Simulation summary

We ran r2SCAN on tetragonal CaPt₂GaSi in P4/nmm, No. 129 and found that its cell volume per atom is 18.0 Å^3/atom.
We ran r2SCAN on rhombohedral Ga₇P₄Sb₃ in R3m, No. 160 (+1.5% biaxial strain in the (11-20) plane) and found that its cell volume per atom is 24.3 Å^3/atom.
We ran PBEsol on Na2AgBiS4 in P2 and found that its cell volume per atom is 21.4 Å^3/atom.
We ran r2SCAN+rVV10 on Cd3Mg2Se4Te in R3m and found that its cell volume per atom is 28.7 Å^3/atom.
When Cd5S3Se2 in Immm is calculated with PET-OMat-S (machine-learned potential), the cell volume per atom is 22.0 Å^3/atom.
We ran r2SCAN on orthorhombic Zr₃AlN in Cmcm, No. 63 (+3% uniaxial strain along [010]) and found that its cell volume per atom is 17.8 Å^3/atom.
We ran PET-OMat-S (machine-learned potential) on orthorhombic K₂PdS₂ in Cmc2₁, No. 36 and found that its cell volume per atom is 25.6 Å^3/atom.
We ran HSE12s on ScPd2Ga4 in R-3m and found that its cell volume per atom is 16.8 Å^3/atom.
When trigonal LaIrSbO₆ in P3̄1m, No. 162 is calculated with PBEsol, the cell volume per atom is 13.9 Å^3/atom.
When tetragonal SrHfO3 in I4/mcm (at 3 GPa) is calculated with MACE-MPA-0 (machine-learned potential), the cell volume per atom is 13.7 Å^3/atom.
When monoclinic Cu₂ZnGeTe₄ in C2, No. 5 is calculated with SevenNet-l3i5 (machine-learned potential), the cell volume per atom is 28.0 Å^3/atom.
When monoclinic Ti₃Si₅Ge in C2, No. 5 (-1.5% uniaxial strain along [100]) is calculated with PBEsol, the cell volume per atom is 13.9 Å^3/atom.
When tetragonal ZrTaRu₂ in P4/mmm, No. 123 (+2.4% uniaxial strain along [100]) is calculated with PET-OMat-S (machine-learned potential), the cell volume per atom is 16.7 Å^3/atom.
We ran r2SCAN on CsKTeF6 in P312 and found that its cell volume per atom is 23.7 Å^3/atom.
When Sn3SeTe2 in I4/mmm is calculated with SevenNet-0 (machine-learned potential), the cell volume per atom is 31.3 Å^3/atom.
When hexagonal Mg₆AgGa₂ in P6̄2m, No. 189 is calculated with LDA, the cell volume per atom is 19.3 Å^3/atom.
We ran r2SCAN+D3(BJ) on Pd5SnTe2 in I4/mmm and found that its cell volume per atom is 19.6 Å^3/atom.
We ran PBEsol on trigonal NbMoCo₁₀ in P312, No. 149 (at 1.5 GPa) and found that its cell volume per atom is 11.0 Å^3/atom.
When trigonal Ag₂Ni in P3̄m1, No. 164 is calculated with PBEsol, the cell volume per atom is 14.6 Å^3/atom.
We ran PBEsol on Ni2InSn2 in P3m1 and found that its cell volume per atom is 17.8 Å^3/atom.
When In4SeS in R-3m (at 4 GPa) is calculated with HSE06, the cell volume per atom is 24.2 Å^3/atom.
We ran PBEsol on orthorhombic Fe₃Pd₂Ni in Imma, No. 74 (-0.8% biaxial strain in the (001) plane) and found that its cell volume per atom is 12.3 Å^3/atom.
When orthorhombic ordered La₂GeS₀.₅Se₀.₅ in Cmmm, No. 65 is calculated with r2SCAN, the cell volume per atom is 29.0 Å^3/atom.
When rhombohedral Nb₂CuAl₃ in R3̄m, No. 166 is calculated with PBEsol, the cell volume per atom is 14.9 Å^3/atom.
When Ni3In2Se2 in R-3m is calculated with PBEsol, the cell volume per atom is 16.6 Å^3/atom.
When monoclinic C₄H₁₀ in P2₁/c, No. 14 (at 1 GPa) is calculated with PET-OMAD-S+D3(BJ) (machine-learned potential), the cell volume per atom is 6.6 Å^3/atom.
When Mg2AlBiO6 in R3 (+0.8% biaxial strain in the (0001) plane) is calculated with PBEsol, the cell volume per atom is 10.8 Å^3/atom.
When rhombohedral Cd₂RhAl₃ in R3̄m, No. 166 (at 10 GPa) is calculated with HSEsol, the cell volume per atom is 15.4 Å^3/atom.
We ran AM05 on RbMg4Sb3 in P4/mmm (-0.5% uniaxial strain along [001]) and found that its cell volume per atom is 31.0 Å^3/atom.
When monoclinic ordered Sr₂CaSn₀.₅Ge₀.₅Se₄ in C2/m, No. 12 is calculated with PET-OMat-S (machine-learned potential), the cell volume per atom is 28.8 Å^3/atom.
We ran r2SCAN on FeCo4Ni8 in C2/m (at 2 GPa) and found that its cell volume per atom is 10.6 Å^3/atom.
When B1 CdS (-4.5% biaxial strain in the (110) plane) is calculated with PBEsol, the cell volume per atom is 18.9 Å^3/atom. Measurements on unstrained CdS (F-43m) find a volume of 24.81 Å³/atom (diffraction).